First-principles data

Calculations on orthorhombic Pd$_{2}$B (No. 58) (-3.6% biaxial strain in the (100) plane, other dimensions held) with r²SCAN-L yield a DOS within ~0.2 eV of E$_{F}$ of 0.253 states/eV per atom, a strain energy per atom of 43.12 meV atom⁻¹ and an average in-plane stress (σ$_{xx}$ + σ$_{yy}$)/2 (tensile > 0) of -15.86 GPa. Calculations on monoclinic VTiS$_{3}$Se (No. 8) with MN15-L yield a DOS within ~0.2 eV of E$_{F}$ of 0.347 states/eV per atom, a spin polarization near E$_{F}$ of 82.66 % and a largest local magnetic moment (spin contribution) of 1.478 μB. With r2SCAN, we obtain for orthorhombic WSi$_{3}$C$_{4}$ (No. 38) (-3% biaxial strain in the (001) plane) a DOS within ~0.2 eV of E$_{F}$ of 0.197 states/eV per atom, a strain energy per atom of 24.48 meV atom⁻¹ and an average in-plane stress (σ$_{xx}$ + σ$_{yy}$)/2 (tensile > 0) of -12.29 GPa. With r2SCAN, we obtain for tetragonal Ga$_{2}$AuZr (No. 123) a DOS within ~0.2 eV of E$_{F}$ of 0.338 states/eV per atom and an average v$_{F}$ of 6.838 10⁵ m/s. With rVV10, we obtain for tetragonal Nb$_{3}$Se$_{2}$ (No. 139) a DOS within ~0.2 eV of E$_{F}$ of 0.459 states/eV per atom, an arithmetic mean of the Voigt and Reuss shear moduli of 38.19 GPa, an E$_{Hill}$ of 97.14 GPa, an elastic tensor component C$_{11}$ of 256.6 GPa, an elastic tensor component C$_{12}$ of 80.26 GPa and an elastic tensor component C$_{13}$ of 17.03 GPa. Calculations on hexagonal Cu$_{2}$La$_{2}$I (No. 187) (on the lattice of La2Ni2I) with v2-sregTM yield a DOS within ~0.2 eV of E$_{F}$ of 0.721 states/eV per atom. Calculations on β-AuSe (C2/m) (+1.5% uniaxial strain along [001]) with r²SCAN+D3(BJ) yield a DOS within ~0.2 eV of E$_{F}$ of 0.054 states/eV per atom. Calculations on MoV2TaC4 (R3m) with optB88-vdW yield a DOS within ~0.2 eV of E$_{F}$ of 0.445 states/eV per atom. With r2SCAN, we obtain for cubic Ta (tantalum metal) (No. 229) (+2% uniaxial strain along [001], other dimensions held) a DOS within ~0.2 eV of E$_{F}$ of 1.304 states/eV per atom, an average v$_{F}$ of 5.980 10⁵ m/s, a direction-averaged Drude plasma frequency of 8.644 eV, an intraband plasma frequency ω$_{p}$ (E ∥ ab) of 8.719 eV, a free-carrier plasma energy in the c direction of 8.490 eV and a product of resistivity and electron mean free path, averaged over directions of 4.434 10⁻¹⁶ Ω m². Experiment gives unstrained Ta (Im-3m) a plasma energy of 6.2 eV and a plasma energy of 7.2 eV (295 K, Drude fit). With mBEEF, we obtain for BaLaNi2As2 (P-3m1) a DOS within ~0.2 eV of E$_{F}$ of 0.365 states/eV per atom. With r2SCAN, we obtain for NbPd4 (I4/m) (-1% biaxial strain in the (001) plane) a DOS within ~0.2 eV of E$_{F}$ of 0.725 states/eV per atom, a strain energy per atom of 1.905 meV atom⁻¹ and an average in-plane stress (σ$_{xx}$ + σ$_{yy}$)/2 (tensile > 0) of -1.992 GPa. Calculations on cubic AlCu$_{2}$Ti (No. 225) (+3% uniaxial strain along [110]) with vdW-DF2 yield a DOS within ~0.2 eV of E$_{F}$ of 0.493 states/eV per atom, an average v$_{F}$ of 4.281 10⁵ m/s, a strain energy per atom of 4.394 meV atom⁻¹ and a stress along the uniaxial loading direction (positive for tension) of 3.578 GPa. Calculations on cubic GaCoPdTi (No. 216) with HSE06 yield a DOS within ~0.2 eV of E$_{F}$ of 0.200 states/eV per atom, a spin polarization near E$_{F}$ of 58.55 % and a largest local magnetic moment (spin contribution) of 1.878 μB. With r2SCAN, we obtain for trigonal TiW$_{2}$Se$_{4}$Te$_{2}$ (No. 156) a DOS within ~0.2 eV of E$_{F}$ of 0.294 states/eV per atom. With LDA, we obtain for Fe4Al3Si (P4/mmm) a DOS within ~0.2 eV of E$_{F}$ of 1.059 states/eV per atom, a spin polarization near E$_{F}$ of -30.96 % and a largest local magnetic moment (spin contribution) of 0.576 μB. Calculations on tetragonal MoTa$_{3}$ (No. 129) with HSE12+SOC yield a DOS within ~0.2 eV of E$_{F}$ of 0.797 states/eV per atom. With HSE12s, we obtain for tetragonal Co$_{2}$ZrCa (No. 123) a DOS within ~0.2 eV of E$_{F}$ of 0.583 states/eV per atom, a spin polarization near E$_{F}$ of -1.15 % and a largest local magnetic moment (spin contribution) of 1.873 μB. With rSCAN, we obtain for IrGa (P63/mmc) a DOS within ~0.2 eV of E$_{F}$ of 0.203 states/eV per atom and an average v$_{F}$ of 5.787 10⁵ m/s. Calculations on tetragonal WGe$_{2}$ (tungsten digermanide) (No. 139) (-1% biaxial strain in the (001) plane) with LDA yield a DOS within ~0.2 eV of E$_{F}$ of 0.292 states/eV per atom, an average v$_{F}$ of 4.841 10⁵ m/s, a strain energy per atom of 4.390 meV atom⁻¹ and an average in-plane stress (σ$_{xx}$ + σ$_{yy}$)/2 (tensile > 0) of -4.676 GPa. Calculations on cubic CuPtTiMg (No. 216) with SOGGA11 yield a DOS within ~0.2 eV of E$_{F}$ of 0.831 states/eV per atom, an average v$_{F}$ of 3.050 10⁵ m/s, an arithmetic mean of the Voigt and Reuss shear moduli of 48.03 GPa, an E$_{Hill}$ of 128.3 GPa, an elastic tensor component C$_{11}$ of 160.3 GPa and an elastic tensor component C$_{12}$ of 114.9 GPa. Calculations on YPd2Al (P63/mmc) (at 9 GPa) with LDA yield a DOS within ~0.2 eV of E$_{F}$ of 0.538 states/eV per atom. With rVV10, we obtain for Ga4SeTe5 (R-3m) (on the lattice of Sb4SeTe5) a DOS within ~0.2 eV of E$_{F}$ of 0.688 states/eV per atom. With r²SCAN+SOC, we obtain for ScHfCu4 (P4/mmm) a DOS within ~0.2 eV of E$_{F}$ of 0.382 states/eV per atom. Calculations on orthorhombic ordered Ta$_{0.5}$Nb$_{1.5}$Ni (No. 42) with LDA yield a DOS within ~0.2 eV of E$_{F}$ of 1.176 states/eV per atom.